DFT results

Calculations on cubic CeP$_{2}$O$_{7}$ with DFT (r2SCAN) yield a calculated band-gap energy of 1.91 eV.
With hybrid DFT (HSE06), we obtain for LaScS$_{3}$ (Pnma) a calculated band-gap energy of 2.79 eV.
As measured, La2ZnTiO6 (P21/c) has a band gap of 3.9 eV (powder, diffuse reflectance). With hybrid DFT (HSE06), we obtain for La$_{2}$ZnTiO$_{6}$ (R$\bar{3}$) a calculated band-gap energy of 4.85 eV.
With hybrid DFT (HSE06), we obtain for LiZnInO$_{3}$ (Imm2) a calculated band-gap energy of 3.11 eV.
With hybrid DFT (HSE06), we obtain for ThB$_{2}$C (R$\bar{3}$m) a calculated band-gap energy of 0.00 eV.
With hybrid DFT (HSE06), we obtain for Rb2Sn2O3 (R-3m) a calculated band-gap energy of 1.74 eV.
Calculations on ScSBr (Pmmn) with hybrid DFT (HSE06) yield a calculated band-gap energy of 3.12 eV.
With hybrid DFT (HSE06), we obtain for SrMgOsO$_{6}$ (P$\bar{3}$1c) a calculated band-gap energy of 2.39 eV.
Calculations on YPdGa (Pnma) with DFT (r2SCAN) yield a calculated band-gap energy of 0.00 eV.
With hybrid DFT (HSE06), we obtain for half-Heusler HfRhSb a calculated band-gap energy of 1.48 eV.
Calculations on Tl$_{2}$Cu$_{11}$Se$_{7}$ (I4/mmm) with DFT (r2SCAN) yield a calculated band-gap energy of 0.00 eV.
With hybrid DFT (HSE06), we obtain for CuBSeS (I2$_{1}$2$_{1}$2$_{1}$) a calculated band-gap energy of 2.58 eV.
With hybrid DFT (HSE06), we obtain for CaSnSe$_{2}$ (R$\bar{3}$m) a calculated band-gap energy of 1.45 eV.
With DFT (r2SCAN), we obtain for TaMoBeB (Amm2) a calculated band-gap energy of 0.00 eV.
With vdW-DF-cx, we obtain for Ba2AuI2 (P-3m1) a calculated band-gap energy of 0.00 eV.
With r²SCAN+D4, we obtain for AgGeSb2Te5 (P3m1) a calculated band-gap energy of 0.00 eV.